Simulation summary

| Formula | Space group | System | Method | V/N [Å^3/atom] | measured |
|---|---|---|---|---|---|
| anti-ReO3 Cu3N | - | +0.8% biaxial strain in the (110) plane | PBEsol+U | 13.9 | unstrained Cu3N (Pm-3m): volume 13.87 Å³/atom (diffraction) |
| AgAlSe2 | R-3m, rhombohedral | - | HSE | 23.3 | AgAlSe2 (I-42d): volume 23.83 Å³/atom (diffraction) |
| ScInBiO2 | I4mm | +2.4% biaxial strain in the (001) plane | MACE-MPA-0 (machine-learned potential) | 19.0 | - |
| Al3PAs2 | P63mc | -1% uniaxial strain along [1-100] | GFN1-xTB (tight binding) | 21.4 | - |
| Al4P2AsSb | R3m | at 4 GPa | DFT-LDA | 21.5 | - |
| LaIr2B2N | I4/mmm, tetragonal | - | DFT-LDA | 12.4 | - |
| RbKCa2P2 | P4mm | - | GGA-PBEsol | 31.3 | - |
| Fr4ClBr3 | Pm-3m | - | r²SCAN | 50.7 | - |
| Rb2KAu3Bi2 | R-3m, rhombohedral | - | MACE-MPA-0 (machine-learned potential) | 34.9 | - |
| Mg4La5Y3 | I4/mmm | - | GGA-PBEsol | 29.9 | - |
| Ni6Cu2C | Fm-3m, cubic | - | GGA-PBEsol | 10.2 | - |
| BaMgOS | P6_3mc, hexagonal | - | SevenNet-l3i5 (machine-learned potential) | 23.2 | - |
| SnTe2 | P-3m1, trigonal | - | BEEF-vdW | 32.9 | - |
| Y2GeMoO8 | I-4, tetragonal | - | r2SCAN-L | 12.0 | - |
| SnSi3 | Cmcm, orthorhombic | -2% biaxial strain in the (001) plane | DFT-LDA | 21.9 | - |
| PdPbF6 | R-3, rhombohedral | -2% biaxial strain in the (0001) plane | PET-MAD-S 1.6+D3(BJ) (machine-learned potential) | 14.7 | - |
| Sc2ZrTiAg8 | I4/mmm, tetragonal | - | PET-OMat-S (machine-learned potential) | 18.6 | - |
| NbTaW4 | Cmmm, orthorhombic | - | HSE | 16.4 | - |
| W3P | Pm-3n, cubic | - | optB88-vdW | 14.9 | - |
| VCo3Te4 | P-43m, cubic | - | GGA-PBEsol | 21.1 | - |
| Zr3Ga | Pm-3n, cubic | - | DFT-LDA | 19.5 | - |
| SnGe2Si5 | P-42m, tetragonal | - | GGA-PBEsol | 22.2 | - |
| FeSi2 | Fm-3m, cubic | -0.5% biaxial strain in the (111) plane | r2SCAN-L | 12.8 | unstrained FeSi2 (P4/mmm): volume 12.88 Å³/atom (diffraction) |
| CdGa2O4 | P-42m, tetragonal | - | B3LYP | 14.6 | - |
| Ca2Ag3Ga | Cm, monoclinic | - | BEEF-vdW | 24.0 | - |
| D019 WCo3 | P6_3/mmc, hexagonal | -2% biaxial strain in the (0001) plane | PET-OMat-S (machine-learned potential) | 11.2 | unstrained WCo3 (P63/mmc): volume 11.69 Å³/atom (diffraction) |
| Sr2GeO4 | I4/mmm, tetragonal | +2% biaxial strain in the (001) plane | rigid-ion Morse (force field) | 13.4 | - |
| Ta3MoGe2C2 | P3m1 | - | MACE-MPA-0 (machine-learned potential) | 13.8 | - |
| Ba2GeSe4 | Ama2, orthorhombic | -1.6% biaxial strain in the (001) plane | GGA-PBEsol | 30.7 | unstrained Ba2GeSe4 (P21/m): volume 30.72 Å³/atom (diffraction) |
| Mg5HgO6 | C2/m | - | PBEsol+D3(BJ) | 10.0 | - |
| Na3Ag3SbAs | R3m | - | GGA-PBEsol | 23.9 | - |
| Cs2MgH4 | I4/mmm, tetragonal | +1.2% biaxial strain in the (100) plane | r²SCAN | 19.9 | unstrained Cs2MgH4 (Pnma): volume 23.59 Å³/atom (diffraction) |